crystal  symmetry  system  functional  remark  result  measured
orthorhombic-I zirconia  -  +4.5% shear, axes [010] and [001]  evGW@r2SCAN  -  theoretical lowest direct band-gap energy E$_{dir}$ 5.777 eV  unstrained ZrO2 (monoclinic, P21/c): smallest direct gap 5.3 eV (electron energy loss spectroscopy)
intermetallic MnFePtNi  Pmmm, #47  under an applied pressure of 4.5 GPa  GGA-PBEsol  -  V/N 12 A^3/atom  -
PtTaSe4  C2/m  -  rev-vdW-DF2  -  DOS within ~0.2 eV of E$_F$ 0.551 states/eV per atom  -
InSbS$_3$  P3m1, #156  -  MACE-MPA-0+D3(BJ) (machine-learned potential)  -  E$_{form}$ -0.5 eV atom⁻¹  -
titanium diselenide  P6$_3$/mmc, #194  -  RPA@r2SCAN  -  E$_{form}$ -1.1 eV atom⁻¹  -
B19 WIr  Pmma  +2.4% uniaxial strain along [001]  LDA  doubtful  average electron speed at the Fermi level 5.206 10⁵ m/s  -
niobium tin oxide (NbSnO$_4$)  Cmmm, #65  -  PET-OMat-S (machine-learned potential)  -  V/N 13 A^3/atom  -
Pd$_5$Ni$_2$Si$_2$Ge$_2$  P3m1, #156  -  MACE-MPA-0 (machine-learned potential)  -  lowest zone-center optical phonon frequency (negative if imaginary) 29.30 1/cm  -
BiMoN3  Ama2  -  r²SCAN  -  calculated density 7.367 g/cc; mean nearest-neighbour distance 1.946 Å; lattice parameter a 3.781 Å; length of lattice vector b 14.45 Å; c-axis length 5.725 Å; Bi-site bond length averaged over the 6 nearest neighbours 2.498 Å  -
potassium actinium osmium selenide (KAc$_2$OsSe$_6$)  Fm-3m, #225  -  LDA  -  theoretical energy gap 0.0 eV  -
Fe2MnPd  Fm-3m  -  GGA-PBEsol  doubtful  V/N 12 A^3/atom  -
Mg$_2$Ge$_2$NSb$_3$  C2, #5  -  r²SCAN  -  V/N 25 A^3/atom  -
tin disulfide  P2$_1$/c, #14  -3% (100) biaxial strain  HSE06+D3  -  theoretical lowest direct band-gap energy E$_{dir}$ 3.061 eV; elastic strain energy 6.315 meV atom⁻¹; average in-plane stress (tensile positive) -1.139 GPa  unstrained SnS2 (CdI2 type (C6), P-3m1): smallest direct gap 2.88 eV (direct transition, optical absorption)
copper germanium telluride  Cc, #9  -  HSE  doubtful  theoretical energy gap 0.3 eV  -
Ga$_2$Al$_2$N$_3$Sb  R3m, #160  -  r²SCAN  -  calculated density 4.984 g/cc; mean nearest-neighbour distance 2.009 Å; lattice parameter a 3.140 Å; c-axis length 41.81 Å; N-site bond length averaged over the 4 nearest neighbours 1.925 Å  -
K$_2$Li$_2$CuPdS$_4$  Cm, #8  -  BEEF-vdW  -  theoretical energy gap 0.0 eV  -
intermetallic Co$_3$Pd$_4$Ni  Pmm2, #25  -  EAM (force field)  without LO-TO splitting  highest-frequency Γ mode without LO–TO splitting 250 1/cm  -
CdGe3Se2Te2  R3m  -  r²SCAN  -  calculated density 5.993 g/cc; mean nearest-neighbour distance 2.762 Å; lattice parameter a 4.132 Å; c-axis length 41.79 Å; Ge-site bond length averaged over the 6 nearest neighbours 2.962 Å  -
intermetallic ZrGaZn$_2$  I4/mmm, #139  -  GGA-PBEsol  -  DOS within ~0.2 eV of E$_F$ 0.541 states/eV per atom; average electron speed at the Fermi level 5.666 10⁵ m/s  -
C$_8$H$_6$F$_4$  P-1, #2  -  HSE06+BSE  -  binding energy of the first direct exciton 2.166 eV; lowest bright exciton energy 2.821 eV; refractive index at 589 nm including excitonic effects 1.783  -
intermetallic Ca$_2$HgSn  Fm-3m, #225  -  r²SCAN  -  optical absorption threshold at 10 per micron 0.365 eV; reflectance (589 nm) 64.11 %; index of refraction at 589 nm 1.808; k (589 nm) 3.502; index of refraction at 193 nm 0.692; k (193 nm) 1.520  -
PbSnO3  I4/mcm  -  HSE  -  V/N 13 A^3/atom  PbSnO3 (Fd-3m): volume 15.39 Å³/atom (diffraction)
Hf2SiGeO8  I-4m2  -  HSE  -  E$_{form}$ -3.1 eV atom⁻¹  -
ordered PuIn$_{0.5}$Ga$_{0.5}$  P4/mmm, #123  -  GGA-PBEsol  -  net spin moment 0.0 μB/atom  -
C$_{14}$H$_9$I  Pnma, #62  under an applied pressure of 1.5 GPa  r2SCAN+D4+SOC  doubtful  electron effective mass 1.70 m₀  -
calcium titanium chloride (CaTiCl$_5$)  C2/c, #15  -  r²SCAN  -  calculated density 2.347 g/cc; mean nearest-neighbour distance 2.450 Å; lattice parameter a 11.12 Å; length of lattice vector b 7.943 Å; c-axis length 9.358 Å; lattice parameter β (conventional cell) 114.8 degrees  -
Sc$_3$Hf$_3$MnTeSe  P-6, #174  magnetic moments reversed on every other (10-10) plane  BEEF-vdW  -  DOS within ~0.4 eV of E$_F$ 0.864 states/eV per atom; maximum spin magnetic moment on a single atom 0.000 Bohr magnetons  -
Hf$_2$TiSiO$_8$  P2/m, #10  -  GGA-PBEsol  doubtful  electron effective mass 1.22 m₀  -
intermetallic Co$_2$Cu$_5$Al  R-3m, #166  uniaxial strain ∥ [0001]: +1.5%, transverse dimensions constant  MACE-MPA-0 (machine-learned potential)  -  elastic strain energy 1.945 meV atom⁻¹; uniaxial tensile stress (negative in compression) 3.364 GPa  -
Ti3Nb3CN5  P3m1  -  GGA-PBEsol  -  E$_{form}$ -1.5 eV atom⁻¹  -
Cu4Ge2SeSTe4  Cm  -  r²SCAN  -  V/N 24 A^3/atom  -
magnesium cadmium zinc telluride (MgCdZn$_4$Te$_6$)  P3m1, #156  -  r²SCAN  -  directionally averaged hole effective mass (harmonic mean) 0.367 m₀  -